CoMnRuSn (1 1 0) surface (space group F$\bar{4}$3m, No. 216), 6.4 Å thin film by N12 → D(E) averaged from about 0.2 eV below to about 0.2 eV above E$_{F}$ 1.047 states/eV per atom, spin polarisation of the electronic states near the Fermi level 1.54 %, max. atomic spin moment m$_{s}$ 3.311 μ_B
alpha-PbO2-type GeO2 (space group Pbcn), Cu substituting for Ge, 1 in 8 by r2SCAN+D3(BJ)-ATM → ΔE$_{sub}$ 5.52 eV
Cu3PS2Se2 (space group Pmn21), Sb substituting for Se (site 1 of 2), 1 in 8 by DFT-LDA (remark: doubtful) → net magnetic moment of the simulation cell (spin only) 0.404 μ_B, max. atomic spin moment m$_{s}$ 0.064 μ_B
CdI$_{3}$ (space group C2, No. 5), neutral V$_{\mathrm{I}}$ (site 1 of 4), in the cadmium-rich limit, using a cell of 32 atoms by DFT (PBEsol) → formation energy 1.27 eV
α-niobium dioxide by DD-RSH-CAM → calculated widest band gap in the vicinity of the Fermi level 1.583 eV, calculated highest occupied to lowest unoccupied eigenvalue gap 1.583 eV; vs expt.: band gap = 0.88 eV
Ba2V5O9 (space group P4/mmm), N substituting for O (site 4 of 4), 1 in 18 by HSE06 hybrid DFT → D(E) averaged from about 0.4 eV below to about 0.4 eV above E$_{F}$ 0.141 states/eV per atom
CrO$_{2}$Sn (space group R$\bar{3}$m, No. 166), F$_{\mathrm{O}}$, on 1 of 14 sublattice sites by DFT (PBEsol) → spin polarisation of the electronic states near the Fermi level 19.88 %, net magnetic moment of the simulation cell (spin only) 20.65 μ_B, max. atomic spin moment m$_{s}$ 2.566 μ_B
GdPt$_{2}$Si$_{2}$ (space group P4/nmm, No. 129) by HSEsol → D(E) averaged from about 0.2 eV below to about 0.2 eV above E$_{F}$ 0.378 states/eV per atom, spin polarisation of the electronic states near the Fermi level 2.74 %, max. atomic spin moment m$_{s}$ 7.128 μ_B
CaPdAgZn (space group R3m), (11-20) surface, 8.8 Å film by DFT (PBEsol) → calculated energy gap 0.00 eV
Y3AgZn2 (space group P4/mmm), (101) surface, 13.4 Å film by r2SCAN+D3(BJ)-ATM → surface energy γ 1.54 J m-2
Fe$_{2}$Zr (space group I4$_{1}$/amd, No. 141), biaxially strained by -1.5% in the (001) plane by DFT (PBEsol) → D(E) averaged from about 0.4 eV below to about 0.4 eV above E$_{F}$ 0.989 states/eV per atom, spin polarisation of the electronic states near the Fermi level -17.60 %, max. atomic spin moment m$_{s}$ 1.676 μ_B; vs expt.: unstrained Fe2Zr (Fd-3m): ordered moment = 2.11 μB (single crystal, for Fe, 4.2 K, polarized and unpolarized neutron diffraction)
MoSiV$_{2}$ (space group Ama2, No. 40) by r2SCAN meta-GGA → D(E) averaged from about 0.4 eV below to about 0.4 eV above E$_{F}$ 0.774 states/eV per atom